- Na2PdC2 (P-3m1), (11-20) surface, 6.7 Å film: HSE06@PBE computed smallest direct gap 1.583 eV; vs lab value: bulk Na2PdC2 (P-3m1): smallest direct gap = 2.09 eV (powder, diffuse reflectance)
- Bi4O4Cl3Br (Amm2): r²SCAN+D4 computed smallest direct gap 2.902 eV
- orthorhombic Cs$_2$Se$_3$(100) surface (Cmc2$_1$), 8.1-Å-thick slab: PBE0@PBE computed smallest direct gap 2.711 eV
- rhombohedral ordered Sn$_{0.5}$Si$_{0.5}$C (R3m): HSE06@PBE computed smallest direct gap 3.063 eV
- KH (Fm-3m), (001) surface, 22.4 Å film: optB88-vdW computed smallest direct gap 3.506 eV
- wurtzite MgTe(11-20) surface, 20.5-Å-thick slab: HSE06@PBE computed smallest direct gap 3.365 eV; vs lab value: bulk MgTe (β, wurtzite, P63mc): band gap = 3.49 eV (direct)
- orthorhombic ordered Sb$_2$Se$_{1.5}$S$_{1.5}$ (Pmn2$_1$): HSE06@PBE computed smallest direct gap 1.375 eV; vs lab value: Sb2Se1.5S1.5 (alloy, Pnma): band gap = 1.33 eV (nanostructure, optical absorption)
- Sc2Te3 (R-3m), sheet, 3 layers: HSE06 computed smallest direct gap 1.829 eV
- orthorhombic WO$_2$Cl$_2$ (Pmc2$_1$), 2D sheet, 1L: rev-vdW-DF2 (remark: doubtful) computed smallest direct gap 1.956 eV; vs lab value: bulk WO2Cl2 (Cc): band gap = 2.8 eV (UV-vis diffuse reflectance)
- Si(110) surface, H-terminated 11.5 Å slab: vdW-DF-cx computed smallest direct gap 0.970 eV; vs lab value: bulk Si (diamond, Fd-3m): smallest direct gap = 3.45 eV (single crystal, onset of direct transitions)
- cubic BN(110) surface (F-43m), 5.1-Å-thick slab: LDA computed smallest direct gap 3.151 eV; vs lab value: BN (hexagonal layered, P63/mmc): smallest direct gap = 6.36 eV (film, 300 K, photocurrent excitation spectroscopy)
- CaF$_2$, slab model of the (111) surface, thickness t ≈ 13 Å: HSE06@PBE computed smallest direct gap 8.888 eV